Simulation summary

## AlB2-type HfB2
DFT-r2SCAN results
volume: 10 Å³/atom
measured: volume 9.90 Å³/atom (diffraction)

## cubic Mg3Zn5Ge4 (P-43m, no. 215)
DFT (LDA) results
volume: 18 Å³/atom

## MoW2Rh5 (Amm2)
HISS+SOC results
volume: 14 Å³/atom

## brannerite-type MnV2O6 (C2/m)
r2SCAN+rVV10 results
volume: 11 Å³/atom
measured: volume 11.39 Å³/atom (diffraction)

## tetragonal LaTiNiAs2 (I-4m2, no. 119)
DFT-PBEsol results
volume: 19 Å³/atom

## CaMnSn (P4/nmm)
DFT-r2SCAN results
remark: not the ground state
volume: 26 Å³/atom
measured: volume 25.13 Å³/atom (diffraction)

## orthorhombic Cu2InGaTe2Se2 (Fmm2, no. 42)
DFT-r2SCAN results
volume: 26 Å³/atom

## Sc2Al3Ge (R-3m)
OFR2 results
volume: 17 Å³/atom